r²SCAN predicts that Ti5GaSb2 (I4/mcm) has a volumetric mass density of 6.50 g/cc, a formation energy ΔEcp relative to the most competing phases of -43 meV/atom, a cohesive energy of 4.52 eV atom⁻¹ and a DOS(EF) of 0.64 per eV per atom.
r²SCAN, averaged at 300 K gives Mn₃As₂ (Pn3̄m, no. 224) a direction-averaged hole mass of 1.34 m₀.
In the lab, Na2WO4 (cubic spinel, Fd-3m) shows a highest zone-centre phonon of 925 cm⁻¹ (powder, 300 K, Raman spectroscopy). r²SCAN gives disodium tungstate (C2/c, no. 15) (remark: without LO-TO splitting) a highest Γ-point phonon frequency of 896 cm-1.
When AgCd (Pm-3m) is measured, the volume is 18.46 Å³/atom (diffraction). r²SCAN predicts that β′-AgCd has a volume per atom of 19 Å3/atom.
r²SCAN+rVV10 gives SrAs (P6̄2m, no. 189) (remark: without LO-TO splitting) a highest Γ-point phonon frequency of 238 cm-1.
HSE predicts that LaPS (P2₁/m, no. 11) has a calculated energy gap of 0.7 eV.
LAK gives BeSiAsP (Pmm2, no. 25) a heat of formation of -0.3 eV atom⁻¹.
r²SCAN+rVV10 predicts that In4Te5 (P-3m1) has a width of the photon-energy interval showing hyperbolic behaviour of 0.35 eV, a chroma C* of 7, a CIE L* of 72, an a* (redness/greenness) of 0.00, a color coordinate b* of -7 and a minimum plasma frequency over polarization directions of 1.71 eV.
r²SCAN, of the electrons alone, at long wavelengths predicts that TaO₂(ClO₂) (P2, no. 3) has a birefringence of 0.337 and an index of refraction of 2.016.
r²SCAN gives LiAgI₂ (I4̄2d, no. 122) a volumetric mass density of 4.48 g/cc, a formation energy ΔEcp relative to the most competing phases of 3 meV/atom and a cohesive energy of 2.59 eV atom⁻¹.
r²SCAN predicts that Ca3UO6 (P21/c) (temperature: 300) has a phonon thermal conductivity κph in the direction where it is highest, from the Boltzmann equation with r2SCAN at 300 K of 1.84 W m-1 K-1, a κL (avg., isotopically pure, 300 K, r2SCAN-BTE) of 1.70 W m-1 K-1, a mode-averaged phonon linewidth normalized by frequency at 300 K with the r2SCAN meta-GGA of 7.4 %, a proportion of the phonon thermal conductivity due to interband tunnelling at 300 K in r2SCAN of 36 %, a fractional four-phonon contribution to the inverse lifetime of heat-carrying phonons at 300 K from Boltzmann transport theory at the r2SCAN level of 29 % and a r2SCAN BTE mean free path Λ50 at 50% thermal conductivity accumulation at 300 K of 2.8 nm.
GGA-PBEsol gives Ca₃Pd₂H₇ (I4/mmm, no. 139) a range of the plasma energy ħω_p over all directions (highest minus lowest) of 4.81 eV.